We ran DFT (PBE) on Sc5AlN6 (space group C2/m) (-1% biaxial strain in the (001) plane) and found that its largest N–ligand distance in the first coordination shell is 2.296 Å and its out-of-plane strain ε_⊥ for the (001) orientation is 0.449 %.

When GeSi2 (space group P3m1) (on the lattice of SnSi2) is calculated with DFT (PBE), the calculated minimum direct band gap is 0.233 eV.

As measured, FeNi (alloy, Fm-3m) has an ordered moment of 2.6 μB (for Fe, neutron diffuse scattering). When rhombohedral FeNi (space group R3̄m) is calculated with BLYP, the DOS within ~0.2 eV of E_F is 0.842 states/eV per atom, the average v_F is 3.682 10⁵ m/s, the spin polarization near E_F is -54.74 % and the maximum local spin moment is 2.429 μ_B.

We ran LAK on hexagonal Ti₂WC₂Si (space group P6₃mc) and found that its DOS within ~0.4 eV of E_F is 0.308 states/eV per atom.

We ran r2SCAN meta-GGA on Ti2Nb3N5 (space group C2/m) (+1% uniaxial strain along [100]) and found that its length of lattice vector a is 10.40 Å, its lattice parameter b is 3.037 Å, its c is 7.502 Å, its crystallographic density D_x is 7.185 g/cm³, its mean nearest-neighbor separation is 2.142 Å and its minimum first-shell distance around Nb is 2.192 Å.

When a two-dimensional (2D) nanosheet of TiSnS₃Se (+1% biaxial strain in its plane) is calculated with DFT (PBE), the DOS within ~0.2 eV of E_F is 0.188 states/eV per atom, the strain energy E_s is 1.451 meV atom⁻¹ and the average in-plane stress σ_2D (+ tensile, − compressive) is 0.637 N/m.

When hexagonal NaSnN (space group P6₃mc) is calculated with DFT (PBEsol), the E_form is -0.2 eV per atom.

We ran PBE+U on rhombohedral CaCo₂C₂O₇ (space group R32) and found that its calculated band gap on the k-point mesh, which may exceed the true gap (0 if below 0.1 eV) is 1.95 eV.

We ran DFT (PBE) on tetragonal BaCaSn₂O₆ (space group P4/mmm) and found that its average volume per atom is 14 Å3/atom.

When orthorhombic Pb₂STe (space group Pmm2) (-1.5% biaxial strain in the (100) plane) is calculated with MACE-MPA-0 (machine-learned potential), the average volume per atom is 32 Å3/atom.

We ran DFT (PBE) on a two-dimensional (2D) nanosheet of BiSBr and found that its hole conductivity effective mass (directional harmonic mean) is 0.826 m_0.

We ran optB88-vdW on CsAu (space group Pm-3m) and found that its CBM effective mass is 0.22 m_0.

When orthorhombic Ni₂InSb (space group Pmn2₁) (+0.75% uniaxial strain along [010]) is calculated with DFT (PBE), the average volume per atom is 17 Å3/atom.

We ran DFT (PBEsol) on monoclinic TaSi₅C₃Ge₃ (space group Pm) and found that its average first-shell bond length around the Ta site is 2.156 Å.

When H2ZrMoO6 (space group R-3) is calculated with SevenNet-l3i5 (machine-learned potential) (remark: without LO-TO splitting), the maximum zone-center phonon frequency (no LO-TO splitting) is 1322 cm^-1.

We ran DFT (PBE) on a two-dimensional (2D) nanosheet of GeSe (remark: without LO-TO splitting) and found that its maximum zone-center phonon frequency (no LO-TO splitting) is 232 cm^-1.

When tetragonal K₂TaNbO₆ (space group P4/mmm) is calculated with DFT (PBEsol), the average volume per atom is 13 Å3/atom.

When tetragonal Pb₂HfTiO₆ (space group P4/mmm) is calculated with DFT-LDA, the crystallographic density D_x is 9.618 g/cm³, the mean nearest-neighbor separation is 2.120 Å, the length of lattice vector a is 4.007 Å, the c is 7.924 Å and the average nearest-neighbor distance at the 6-coordinate Ti site is 1.967 Å.

When monoclinic HfSnS₄ (space group P2₁/c) is calculated with PET-OMat-S (machine-learned potential), the average volume per atom is 23 Å3/atom.

We ran DFT (PBEsol) on RuFeS4 (space group P2/m) (remark: without LO-TO splitting) and found that its maximum zone-center phonon frequency (no LO-TO splitting) is 479 cm^-1.

We ran DFT (PBE) on orthorhombic PbHgSSe (space group Pmm2) and found that its length of lattice vector a is 4.413 Å, its lattice parameter b is 5.800 Å, its c is 4.410 Å, its crystallographic density D_x is 7.631 g/cm³ and its mean nearest-neighbor separation is 2.742 Å.

We ran r2SCAN meta-GGA on tetragonal Na₂PtH₄ (space group I4/mmm) (remark: doubtful: it includes the strain energy of another functional's geometry) and found that its E_form is -0.5 eV per atom.

When IrPt2NiSi4 (space group Pm) is calculated with PET-OMat-S (machine-learned potential) (remark: without LO-TO splitting), the maximum zone-center phonon frequency (no LO-TO splitting) is 446 cm^-1.

We ran PBE+D3(BJ) on MoReS3Se (space group P3m1) (-2% biaxial strain in the (0001) plane) and found that its length of lattice vector a is 3.072 Å, its c is 12.55 Å, its crystallographic density D_x is 7.405 g/cm³, its mean nearest-neighbor separation is 2.412 Å, its minimum first-shell distance around Mo is 2.385 Å and its largest Mo–ligand distance in the first coordination shell is 2.386 Å.

We ran vdW-DF2 on W2Mo2S7Se (space group Pm) (-2.4% biaxial strain in the (001) plane, other dimensions held) and found that its hole conductivity effective mass (directional harmonic mean) is 0.873 m_0.

We ran DFT (PBEsol) on monoclinic Cd₅Zn₃S₄Se₄ (space group Cm) and found that its E_form is -0.6 eV per atom.

We ran PET-OMat-S (machine-learned potential) on tetragonal LiInV₂O₆ (space group P4/mmm) and found that its lowest optical-branch frequency at the BZ center (negative for an imaginary mode) is -220.4 cm^-1.

We ran DFT (PBE) on C11b Cr₂Al (-1% uniaxial strain along [110]) and found that its average volume per atom is 13 Å3/atom.

We ran MACE-MPA-0 (machine-learned potential) on orthorhombic K₃TaNb₂O₉ (space group Amm2) (remark: without LO-TO splitting) and found that its maximum zone-center phonon frequency (no LO-TO splitting) is 846 cm^-1.

We ran SevenNet-0 (machine-learned potential) on monoclinic Hf₂ZrCN₂ (space group C2) (-2.4% biaxial strain in the (001) plane) and found that its strain energy E_s is 17.30 meV atom⁻¹ and its half-trace of the in-plane stress tensor (compression negative) is -9.759 GPa.

We ran DFT (PBEsol) on monoclinic Mg₃MnO₄ (space group C2/m) (-0.75% uniaxial strain along [001]) and found that its maximum local spin moment is 4.019 μ_B, its strain energy E_s is 0.463 meV atom⁻¹ and its uniaxial stress (tension positive) is -2.000 GPa.

We ran r²SCAN+D3(BJ)-ATM on tetragonal GeSi₅N₈ (space group I4̄) (+3% biaxial strain in the (100) plane) and found that its CBM effective mass is 0.65 m_0.